{"compound": "Ga2PSb", "space_group": "R3m", "method": "LDA", "mean density of states in a window of roughly ±0.2 eV centred on EF [states/eV per atom]": 0.044}
{"compound": "monoclinic W2STe3", "space_group": "Cm, no. 8", "method": "optB88-vdW", "V/N [Å^3/atom]": 25}
{"compound": "LiSrAs", "space_group": "P4/nmm", "method": "r2SCAN", "V/N [Å^3/atom]": 23, "lab value": "LiSrAs (Pnma): volume = 23.13 Å³/atom (295 K, diffraction)"}
{"compound": "Rb2VF4", "space_group": "I4/mmm", "system": "-1% biaxial strain in the (001) plane", "method": "r²SCAN+D3(BJ)", "V/N [Å^3/atom]": 17}
{"compound": "CuInSnTe4", "space_group": "I-4", "method": "r2SCAN", "formation energy [eV per atom]": -0.3}
{"compound": "tetragonal Y2RhSi2", "space_group": "P4/mbm, no. 127", "method": "PBEsol", "mean density of states in a window of roughly ±0.2 eV centred on EF [states/eV per atom]": 0.503}
{"compound": "tetragonal Zr8Co2NiPd", "space_group": "P422, no. 89", "method": "EAM (force field)", "V/N [Å^3/atom]": 19}
{"compound": "tetragonal Ni5InTe", "space_group": "P4/mmm, no. 123", "method": "HSE06", "formation energy [eV per atom]": -0.1}
{"compound": "BaCaSe2", "space_group": "P63/mmc", "system": "on the lattice of BaCaS2", "method": "HSE06+BSE", "refractive index n at 589 nm with electron-hole interaction": 2.672}
{"compound": "Au2AgIn2Sn", "space_group": "P-4m2", "system": "-0.75% biaxial strain in the (001) plane", "method": "WC", "mean density of states in a window of roughly ±0.2 eV centred on EF [states/eV per atom]": 0.330}
{"compound": "tetragonal WCo3Al2", "space_group": "P4/mmm, no. 123", "system": "(001)-plane biaxial strain: +1.5%, cell clamped out of plane", "method": "PET-OMat-S (machine-learned potential)", "remark": "without LO-TO splitting", "maximum zone-center phonon frequency (no LO-TO splitting) [cm^-1]": 358}
{"compound": "tetragonal CdZn4S4Se", "space_group": "I-4m2, no. 119", "method": "r2SCAN", "V/N [Å^3/atom]": 21}
{"compound": "wurtzite cadmium oxide", "space_group": "P6_3mc, no. 186", "system": "-1% axial strain in the [1-100] direction", "method": "PBEsol", "remark": "without LO-TO splitting", "maximum zone-center phonon frequency (no LO-TO splitting) [cm^-1]": 438, "lab value": "unstrained CdO (rocksalt, Fm-3m): highest zone-centre phonon = 262 cm⁻¹ (infrared measurements)"}
{"compound": "monoclinic CaBiS2Br", "space_group": "C2/m, no. 12", "method": "PBEsol", "electron effective mass [m₀]": 0.36}
{"compound": "trigonal KLiBe2P2", "space_group": "P-3m1, no. 164", "method": "PBEsol", "bulk modulus [GPa]": 50}
{"compound": "trigonal Mo3S3Se2Te", "space_group": "P3m1, no. 156", "system": "+1.6% axial strain in the [1-100] direction", "method": "GFN1-xTB (tight binding)", "remark": "doubtful: it relaxed to a cell whose proportions differ from the given one's by over 8%; without LO-TO splitting", "maximum zone-center phonon frequency (no LO-TO splitting) [cm^-1]": 378}
{"compound": "rhombohedral BiAlO3", "space_group": "R-3, no. 148", "method": "rVV10", "calculated band-gap energy [eV]": 2.7}
{"compound": "tetragonal Tl2MgGeS4", "space_group": "I-42m, no. 121", "method": "r2SCAN", "remark": "doubtful", "one-third of the trace of the high-frequency dielectric tensor": 6.540, "long-wavelength index of refraction (isotropic average)": 2.557}
{"compound": "triclinic Mg2AsP7", "space_group": "P1, no. 1", "system": "under biaxial strain of -2% in the (001) plane", "method": "r²SCAN+D3(BJ)", "strain energy [meV atom⁻¹]": 6.277, "average in-plane normal stress (+ tensile, − compressive) [GPa]": -2.608}
{"compound": "monoclinic AuGeTe4", "space_group": "C2/m, no. 12", "system": "under biaxial strain of +1.2% in the (010) plane", "method": "HSE06", "mean density of states in a window of roughly ±0.2 eV centred on EF [states/eV per atom]": 0.359, "strain energy [meV atom⁻¹]": 1.316, "average in-plane normal stress (+ tensile, − compressive) [GPa]": 0.607}
{"compound": "cubic NiSnGe", "space_group": "F-43m, no. 216", "method": "MACE-MPA-0 (machine-learned potential)", "highest phonon frequency at q = 0 for the cell used in the calculation [cm^-1]": 196.7, "ΔE_mix vs. Fm-3m NiSn2 and Fm-3m NiGe2 [meV atom⁻¹]": 15.74}
{"compound": "tetragonal LaTaAs", "space_group": "P4/nmm, no. 129", "method": "HSE06", "formation energy [eV per atom]": -0.9}
{"compound": "tetragonal TiNbN", "space_group": "P4/nmm, no. 129", "method": "r2SCAN", "lattice parameter a [Å]": 2.949, "c [Å]": 8.803, "crystal density [g/cm^3]": 6.713, "mean NN distance [Å]": 2.109, "mean nearest-neighbor distance dNN(Nb) [Å]": 2.152}
{"compound": "trigonal Cr2MoVN4", "space_group": "P3m1, no. 156", "system": "under biaxial strain of +1.6% in the (0001) plane", "method": "MACE-MPA-0 (machine-learned potential)", "strain energy [meV atom⁻¹]": 7.288, "average in-plane normal stress (+ tensile, − compressive) [GPa]": 7.897}